When tetragonal TaAs (tantalum arsenide) (space group No. 109) is calculated with r²SCAN+rVV10, the ΔH_f is -0.66 eV per atom.
We ran VASP (PBEsol with hybrid band edges) on 1200 °C-grown Si with 10^20/cm³ Ga doping and 10^19.3/cm³ P co-doping and found that its log₁₀(p/cm⁻³) is 19.90, its log₁₀ solid solubility (cm⁻³) is 20.10 and its thermodynamic supersaturation is -0.0665 eV.
When cubic TaTl₃Te₄ (space group No. 217) is calculated with r²SCAN+rVV10, the calculated density is 7.61 g/cc, the decomposition energy ΔE_d (compound minus competing phases) is 14 meV per atom and the atomization energy per atom is 3.53 eV per atom.
We ran HSE06 on tetragonal SnGaLiO₄ (space group No. 91) and found that its theoretical bandgap is 4.11 eV.
When tetragonal SnRb₂I₂Cl₂ (space group No. 139) is calculated with r²SCAN+rVV10, the theoretical bandgap is 1.55 eV.
When CuAlO2, doped with 10^16.6 cm⁻³ Mg, grown at 880 °C with anion share 1 and copper share 1 is calculated with VASP (PBEsol with hybrid band edges), the log10 of the compensating charge density in cm⁻³ is 17.2, the log₁₀ solid solubility (cm⁻³) is 19.98 and the thermodynamic supersaturation is -0.857 eV.
When tetragonal Pb₂CdNp (space group No. 123) is calculated with r2SCAN, the ΔH_f is -0.26 eV per atom.
When tetragonal Tl₂La₅ (space group No. 139) is calculated with PBE, the calculated density is 7.73 g/cc, the decomposition energy ΔE_d (compound minus competing phases) is 24 meV per atom, the atomization energy per atom is 3.85 eV per atom and the total density of states (TDOS) at E_F is 1.28 per eV per atom.
When Pt on 3-plane ZnS on Si(110) is calculated with our DFT code (LDA), the electron injection barrier is 0.937 eV, the common logarithm of the midgap density of states (DOS) is 13.12 per eV and cm², the work of separation is 1.44 J m-2 and the slope parameter S is 0.23.
We ran PBEsol on orthorhombic ZnRhSb (space group No. 62) and found that its ΔH_f is -0.21 eV per atom.
We ran a learned potential, on slabs that it relaxed and DFT didn't on TlNdTe4 (space group P4/nbm) (face: (0 0 1)) and found that its mean surface energy γ of the equilibrium morphology (slabs relaxed by ML force field, not by DFT) is 0.43 J m-2, its relative area of the predominant {hkl} family on the equilibrium crystal shape (ECS), from MLIP-optimized slabs without DFT reoptimization is 39 %, its equilibrium crystal shape (ECS) flatness (slabs relaxed by ML potential, not DFT) is 1.75, its equilibrium crystal shape (ECS) elongation from MLFF-relaxed slabs without DFT relaxation is 1, its sphericity of the equilibrium crystal shape from slabs relaxed with a machine-learning potential rather than DFT is 0.89 and its Wulff area fraction of {001} from slabs relaxed with a machine-learned potential and not with DFT is 39 %.
We ran r²SCAN+rVV10 on rhombohedral AlLaF₆ (space group No. 148) and found that its net magnetic moment μ is 0.00 μ_B/atom.
We ran r2SCAN on BaScCu8 (space group R-3m) (no spin) and found that its calculated density is 6.60 g/cc, its atomization energy per atom is 3.75 eV per atom and its total density of states (TDOS) at E_F is 0.593 per eV per atom.
When Rb2HgO2 (space group I4/mmm) is calculated with HSE06, the theoretical minimum direct energy gap is 3.65 eV.
We ran r2SCAN on cubic TaFe₂Si (space group No. 225) and found that its calculated density is 10.73 g/cc, its atomization energy per atom is 5.78 eV per atom and its total density of states (TDOS) at E_F is 0.26 per eV per atom.
We ran r2SCAN on Si: silicon with 1 B and 2 O added, and 2 Si removed, in charge state −1, structure c14b47 and found that its net change in energy since the start is -0.49 eV.
When CAN-GaPO₄ (315 K, 8 bar) (CF4 alone) is calculated with VASP (PBE-TS), the heat of adsorption is 42.7 kJ mol⁻¹ and the diffusion barrier is 0.201 RT.
We ran our DFT code (PBE) on the Pt₃Rh/Rh(111) surface at 10000 Pa and 250 °C (remark: counted from water less hydrogen) and found that its energy of O(ads) is 1.51 eV.
In the lab, ZrTe2 (P-3m1) shows a formation enthalpy of -294.1 kJ/mol, or -1.016 eV/atom (powder, 298.15 K, fluorine combustion calorimetry). When 1T-ZrTe2 (space group P-3m1) is calculated with r²SCAN+rVV10, the ΔH_f is -1.06 eV per atom.
When rhombohedral Al₄Cs₆O₉ (space group No. 166) is calculated with HSE06, the theoretical minimum direct energy gap is 4.31 eV.
We ran r2SCAN on rhombohedral LuKO₂ (space group No. 166) and found that its net magnetic moment μ is 0.00 μ_B/atom.
We ran HSE06 on tetragonal Th₃O₄Se₂ (space group No. 139) and found that its theoretical minimum direct energy gap is 2.03 eV.
We ran r2SCAN on rhombohedral Y₃CaH₁₁ (space group No. 160) and found that its calculated density is 3.60 g/cc, its decomposition energy ΔE_d (compound minus competing phases) is 3 meV per atom and its atomization energy per atom is 3.38 eV per atom.
When Al₃Sc alloyed with 3% Li occupying Sc sites is calculated with VASP (PBEsol), unrelaxed, the anti-phase boundary (APB) energy on the primary slip plane is 655 mJ/m², the anti-phase boundary (APB) energy on the cross-slip plane is 536 mJ/m² and the relative change in unit-cell parameter caused by the solute is -0.117 %.